DFT results

When tausonite (strontium titanium trioxide) is calculated with GW (G₀W₀@PBE), the calculated smallest direct gap is 3.716 eV. When SrTiO3 (Pm-3m) is measured, the smallest direct gap is 3.75 eV (cubic perovskite, Γ-Γ). When SnSiO₄ (Cmmm) (+0.75% equibiaxial strain in (001)) is calculated with rigid-ion Morse (force field), the energy relative to the unstrained cell is 1.716 meV/atom and the mean in-plane stress, positive in tension is 3.580 GPa. We ran DFT-PBEsol on SiWO₅ (Pm) (+1.5% (001) biaxial strain, out-of-plane dimension fixed) (remark: doubtful) and found that its mean electron effective mass is 1.67 electron masses. We ran DFT-PBE on Al₄AsSb₃ (P4̄m2) (remark: without LO-TO splitting) and found that its highest zone-center phonon frequency is 338 cm⁻¹. We ran DFT-PBE on Ni (Fm-3m) and found that its bulk modulus is 202 GPa. Measurements on it find a bulk modulus of 177 GPa (fcc). We ran DFT-PBEsol on a free-standing 2D crystal of In₂PBr (+1.2% equibiaxial in-plane strain) and found that its electron affinity is 5.4 eV. When In₅P₄Sb (I4̄m2) (-2% uniaxial deformation along [100]) is calculated with DFT-PBEsol, the energy relative to the unstrained cell is 2.741 meV/atom and the uniaxial stress, positive in tension is -1.630 GPa. When TiIrO₃ (R3̄) is calculated with DFT-PBE, the density of states within about 0.2 eV of the Fermi level is 0.611 states/eV per atom. When Pb₆SeTe₅ (P3̄m1) (+2% uniaxial deformation along [112̄0]) is calculated with GFN1-xTB (tight binding), the volume is 30 Å³ per atom. We ran GLLB-SC on B₁₂GeC₂ (Cm) (-1.2% uniaxial deformation along [001]) (remark: doubtful) and found that its mean electron effective mass is 0.43 electron masses. When PbZn₄Se₅ (I4/mmm) is calculated with vdW-DF, the density of states within about 0.2 eV of the Fermi level is 0.146 states/eV per atom. We ran PBE+D3(BJ) on W₄S₇Se (P3m1) (pressurized to 0.5 GPa) and found that its volume is 18 Å³ per atom. We ran DFT-PBEsol on Sc₃Ga₅BAl₃N₁₂ (P31m) (-3% equibiaxial strain in (101̄0)) and found that its volume is 11 Å³ per atom. We ran PET-OMat-S (machine-learned potential) on WMo₅ (P2/m) (-1% uniaxial deformation along [100]) and found that its volume is 16 Å³ per atom. When B20 nickel monosilicide is calculated with SevenNet-0 (machine-learned potential), the volume is 11 Å³ per atom. Measurements on NiSi (Pnma) find a volume of 12.10 Å³/atom (diffraction). When In₂AlP₃ (I4̄m2) is calculated with PET-MAD-S 1.6 (machine-learned potential), the elastic constant C44 is 48.17 GPa, the Poisson's ratio (Hill average) is 0.280, the Vickers hardness (empirical estimate) is 5.405 GPa, the longitudinal speed of sound in a polycrystal is 5.371 km/s, the transverse speed of sound in a polycrystal is 2.971 km/s and the elastic Debye temperature is 342.3 K. When tetragonal Ba₂CoSi₂O₇ (shear strain of +4.5% between the [110] and [001] directions) is calculated with rigid-ion Morse (force field), the energy relative to the unstrained cell is 3.763 meV/atom and the shear stress is 1.700 GPa. We ran DFT-r2SCAN on Ag₆PbO₅ (I4mm) (remark: doubtful: it relaxed to a cell whose proportions differ from the given one's by over 8%) and found that its calculated band gap is 0.0 eV. We ran DFT-PBEsol on rock-salt carborundum (+3% equibiaxial strain in (001)) and found that its density is 3.903 g/cm³, its mean distance to the nearest neighbour is 1.973 Å, its shortest distance from C to its first shell of neighbours is 1.973 Å, its longest distance from C to its first shell of neighbours is 2.079 Å and its strain normal to the (001) plane is -2.234 %. When unstrained SiC (α, P63mc) is measured, the density is 3.17 g/cm³ (ceramic, sintered with B and Al additions, about 99% dense). When Hg₃ZnS₂Se₂ (P3m1) is calculated with Stillinger-Weber (force field), the lowest optical phonon at the zone centre (negative if imaginary) is 35.13 cm⁻¹. We ran r²SCAN+D3(BJ) on Zr₂Sn₂S₅Se₃ (Pm) and found that its lattice constant a is 6.521 Å, its lattice constant b is 3.708 Å, its lattice constant c is 12.08 Å, its density is 4.645 g/cm³, its mean distance to the nearest neighbour is 2.584 Å and its β of the conventional cell is 91.49 °. When TaPO (P2₁/c) is calculated with MACE-MPA-0 (machine-learned potential) (remark: doubtful: it relaxed to a cell whose proportions differ from the given one's by over 8%), the bulk modulus is 115 GPa. We ran MACE-MPA-0 (machine-learned potential) on Pb3HfTi2O9 (P-3m1) (-2% biaxial strain in the (10-10) plane) and found that its energy relative to the unstrained cell is 8.521 meV/atom and its mean in-plane stress, positive in tension is -5.317 GPa. We ran SevenNet-l3i5 (machine-learned potential) on K2TaSbO6 (Fm-3m) and found that its lowest optical phonon at the zone centre (negative if imaginary) is 141.2 cm⁻¹. When K2NbBiO6 (Fm-3m) is calculated with DFT-r2SCAN (remark: doubtful: it includes the strain energy of another functional's geometry), the formation energy is -2.0 eV per atom. We ran DFT-PBE on Al₂TaNbN₄O₂ (P1) (-2.4% [100] uniaxial strain, lateral dimensions fixed) (remark: doubtful) and found that its mean electron effective mass is 3.84 electron masses. We ran PBE+D3(BJ) on WVS₂Se₂ (P6̄m2) (+1% uniaxial deformation along [11̄00]) and found that its net magnetic moment is 0.1 μB per atom. We ran DFT (LDA) on Ga₂Se₂Te (R3̄m) (lattice parameters set to Sb₂Se₂Te values) and found that its density of states within about 0.2 eV of the Fermi level is 0.538 states/eV per atom. When V₃Mo₂N₅ (R3̄m) is calculated with PET-OMat-S (machine-learned potential), the formation energy is -0.7 eV per atom. We ran DFT-PBEsol on La₃Sc₂N₅ (C2/m) (+0.5% equibiaxial strain in (001)) and found that its lattice constant a is 11.84 Å, its lattice constant b is 3.485 Å, its lattice constant c is 8.581 Å, its density is 6.220 g/cm³, its mean distance to the nearest neighbour is 2.338 Å and its shortest distance from Sc to its first shell of neighbours is 2.201 Å. We ran DFT (LDA) on HfWZn₆ (P4/mmm) and found that its density is 11.11 g/cm³, its mean distance to the nearest neighbour is 2.678 Å, its lattice constant a is 3.822 Å, its lattice constant c is 7.721 Å and its mean distance from the Hf site to its 12 nearest neighbours is 2.743 Å. When Cu₂ScAlO₄ (C2/m) (+1% uniaxial deformation along [010]) is calculated with DFT-r2SCAN, the mean electron effective mass is 0.66 electron masses.